Calculated properties

DFT (LDA) gives titanium gallium carbide (Ti2GaC) (space group R3m) a calculated band gap of 0.0 eV. OFR2 gives Ag2AsF8 (space group C2/m) a calculated band gap of 0.0 eV. GW (G0W0 from r2SCAN) gives Al4As4BP (space group Imm2) (cell parameters taken from Ga4BPAs4) a calculated band gap of 1.5 eV. HSEsol gives MgSiCo2 (space group Fm-3m) a calculated band gap of 0.0 eV. MS-PBEl gives MoNb2S2Se4 (space group P3m1) (uniaxial ε_[11-20] = +2.4%, ε⊥ = 0) a calculated band gap of 0.0 eV. r2SCAN+D3(BJ) gives Hf2S2Se8Sn3 (space group P3m1) a calculated band gap of 0.8 eV. DD-RSH-CAM gives yttrium nickel zinc oxide (Y2NiZnO6) (space group R-3) a calculated band gap of 3.3 eV. rVV10 predicts that indium vanadium oxide (In3VO7) (space group R3m) (+2% equibiaxial strain in (0001)) has a calculated band gap of 2.3 eV. HSE06+D3(BJ) predicts that C26H10N4 (space group P-1) (at p = 2 GPa) (remark: doubtful: differences from other cells or methods may come from unequal k-meshes, smearings or other settings) has a calculated band gap of 0.9 eV. SCAN0 predicts that cesium hexafluoroiodate(V) (space group R-3m) has a calculated band gap of 6.2 eV. mBJ gives sodium nickel oxide (Na2NiO2) (space group Immm) (-0.5% equibiaxial strain in (100)) a calculated band gap of 2.7 eV. HSEsol+SOC predicts that niobium titanium tungsten carbide (Nb2TiWC4) (space group P3m1) has a calculated band gap of 0.0 eV. TM gives gold bismuth telluride (Au3BiTe4) (space group I4/mmm) a calculated band gap of 0.0 eV. In the lab, unstrained IrNb3 (Pm-3n) shows a band gap of 0 eV (a metal, no gap). hybrid DFT (HSE06) gives A15 IrNb3 (uniaxially strained by +1% along [111]) a calculated band gap of 0.0 eV. DFT (PBEsol) gives As2BaO11Ta2 (space group R-3m) (strained +4.5% in shear between [1-100] and [11-20]) a calculated band gap of 2.6 eV. LAK predicts that Ag2RaS4Si (space group I222) (strained +1.2% in shear between [010] and [001]) has a calculated band gap of 1.7 eV.